Calculated properties

compound; symmetry; system; method; remark; result; expt.
B1 lead telluride; -; sulfur incorporated on the tellurium sublattice, substituted fraction x = 1/16; PBEsol; -; "computed widest band gap in the vicinity of the Fermi level 0.528 eV; computed gap between the highest occupied and lowest unoccupied levels 0.528 eV"; undoped PbTe (rock salt, Fm-3m): band gap = 0.19 eV (4 K, earlier experiment)
La2MnPt9; P4/mmm; neutral Pt vacancy (site 2 of 4), 24-atom cell; r2SCAN; -; "mean density of states in a window of roughly ±0.4 eV centred on EF 0.604 states/eV per atom; spin polarization around the Fermi energy 3.78 %; total spin moment per cell 9.734 Bohr magnetons; maximum atom-resolved spin moment 4.140 Bohr magnetons"; -
delafossite silver indium oxide; R3̄m, rhombohedral; lutetium incorporated on the indium sublattice, substituted fraction x = 1/7; LDA; doubtful: it includes the strain energy of another functional's geometry; substitution energy E_sub -4.59 eV; -
Ca₄N₂ClI (112̄0) surface; R3̄m, rhombohedral; slab thickness = 3.7 Å; r2SCAN; -; E_vac − E_VBM 3.03 eV; -